Calculated properties

formula	symmetry	case	functional	mean atomic volume [Å³ per atom]	measured
monoclinic Sr₄ScNbSe₈	C2/m	at 4 gigapascals	PET-OMAD-S (machine-learned potential)	26.1	-
β-Si₃N₄	P6₃/m	starting from the P63/m structure	PET-MAD-S 1.6 (machine-learned potential)	10.4	volume 10.39 Å³/atom (200 K, diffraction)
rhombohedral ZrTaGe₂	R3̄m	-	revPBE	19.7	-
BaSrInBiSe6	F-43m	-	PBE	31.9	-
rhombohedral MgSnN₂	R3̄m	-	PET-OMat-S+D3(BJ) (machine-learned potential)	11.2	-
monoclinic Sn₆PbSi₃	Cm	ε_[100] = -3%, uniaxial	SevenNet-l3i5 (machine-learned potential)	31.3	-
rhombohedral CoNi₂WO₆	R3	-	PBE	10.5	-
fluorite-type LuH₂	Fm3̄m	ε_biax = +1.5% in the (110) plane	LDA	10.2	unstrained LuH2 (Fm-3m): volume 10.62 Å³/atom (diffraction)
monoclinic ZrPdS₄	P2/m	-	rev-vdW-DF2	20.1	-
HfSiS	P4/nmm	-	optB88-vdW	16.7	volume 16.52 Å³/atom (diffraction)
ThCu2Sn2	P4/nmm	-1% biaxial strain in the (001) plane	r2SCAN	20.6	-
trigonal ZrSiC₂	P3m1	12% unlike-species pairs, P3m1 ordering	PET-OMat-S (machine-learned potential)	13.5	-
BN	Fmm2	-3% uniaxial strain along [001]	rev-vdW-DF2	8.7	unstrained BN (F-43m): volume 5.91 Å³/atom (diffraction)
PdPtGe	Pm	-0.8% biaxial strain in the (010) plane	PBE	15.6	-
cubic ZnTe	F4̄3m	-	PBE	29.5	volume 28.22 Å³/atom (diffraction)
orthorhombic HfZrS₃O	Amm2	-	MACE-MPA-0 (machine-learned potential)	19.8	-
InAuSb2	P-4m2	-	PBEsol	31.5	-
rhombohedral Fe₅Co₄Ni	R3̄m	-	MACE-MPA-0 (machine-learned potential)	11.7	-
orthorhombic InAl₂P₃	Imm2	-	PBE	22.5	-
CuAu-ordered Al₀.₅Ga₀.₅N	-	-	SevenNet-0 (machine-learned potential)	11.2	-
tetragonal IrCu₇	P4/mmm	ε_[110] = -1.5%, uniaxial	SevenNet-l3i5 (machine-learned potential)	12.3	-
rhombohedral ordered Mg₀.₅Zn₀.₅SiO₃	R3	-	PBE	9.2	-
hexagonal LaRu₃Si₂	P6/mmm	ε_biax = +2.4% in the (0001) plane	PET-OMAD-S (machine-learned potential)	16.4	unstrained LaRu3Si2 (P63/m): volume 16.55 Å³/atom (diffraction)
tetragonal CsSi	I4₁/acd	ε_biax = +0.75% in the (100) plane	PBEsol	36.0	unstrained CsSi (P-43n): volume 38.53 Å³/atom (293 K, diffraction)
rhombohedral HgSnNAs	R3m	-	PBEsol	21.3	-
In2AlP2As	Imm2	-	PBEsol	24.5	-
monoclinic ordered In₀.₄Ga₀.₂Al₀.₄P	Cm	ε_biax = -2% in the (010) plane	PBE	22.3	-
Ga2AlAs3	P3m1	+1.6% biaxial strain in the (0001) plane	PET-OMAD-S+D3(BJ) (machine-learned potential)	22.6	-
theta-TaN	P6̄m2	ε_biax = -1.5% in the (0001) plane	PBE	10.7	unstrained TaN (P-6m2): volume 10.78 Å³/atom (diffraction)
trigonal TiWCN	P3m1	ε_[0001] = -2%, uniaxial	PET-OMat-S (machine-learned potential)	10.2	-
V2O3	R-3m	-1.6% biaxial strain in the (0001) plane	PET-MAD-S 1.6 (machine-learned potential)	18.4	unstrained V2O3 (R-3c): volume 9.86 Å³/atom (diffraction)
monoclinic ordered Ge₁.₅Si₁.₅N₄	C2	ε_biax = +2.25% in the (010) plane	PBE	11.0	-